DFT results

ZrScZn<sub>4</sub> (P6<sub>3</sub>mc) by DFT-HSE06 -> calculated band gap 0.00 eV
wurtzite-derived Mg<sub>2</sub>PN<sub>3</sub>, -0.75% uniaxial deformation along [001] by N12 -> calculated band gap 4.04 eV [lab value: unstrained Mg2PN3 (Cmc21): band gap = 5.0 eV (powder, diffuse reflectance)]
SrOsF<sub>6</sub> (R-3m) by DFT-r2SCAN -> largest spin moment on one atom 1.202 μB
HfV<sub>2</sub>N (Cmmm) by DFT-PBEsol (remark: without LO-TO splitting) -> top optical phonon 647 cm⁻¹
SrMgAuSi<sub>2</sub> (I-4m2) by r²SCAN-L -> density of states within about 0.2 eV of the Fermi level 0.235 states/eV per atom
Ba<sub>5</sub>SSe<sub>4</sub> (Immm) by SevenNet-0 (machine-learned potential) -> bulk modulus 39 GPa
Ta2N (P-31m), +2.4% uniaxial strain along [1-100] by DFT-PBEsol -> volume 13.2 Å³ per atom
MgCd<sub>2</sub>Zn<sub>2</sub>O<sub>5</sub> (P1), -3% (001) biaxial strain by DFT-r2SCAN -> energy relative to the unstrained cell 6.987 meV/atom, mean in-plane stress, positive in tension -2.788 GPa
Pb4ZnSe4Te (Cm), on the lattice of Pb4SnSe4Te by DFT-PBEsol -> mean distance to the nearest neighbour 2.782 Å, mean distance from the Zn site to its 6 nearest neighbours 3.078 Å
Ni<sub>7</sub>Ag<sub>4</sub> (C2/m), lattice parameters set to Pt<sub>7</sub>Ag<sub>4</sub> values by DFT-r2SCAN -> net moment 0.41 μB per atom
Ni<sub>3</sub>Au (P6<sub>3</sub>/mmc) by mBEEF -> calculated band gap 0.00 eV
CdZn3Te4 (I-42m) by DFT-PBEsol -> lattice constant a 6.177 Å, lattice constant c 12.33 Å, density 5.783 g/cm³, mean distance to the nearest neighbour 2.650 Å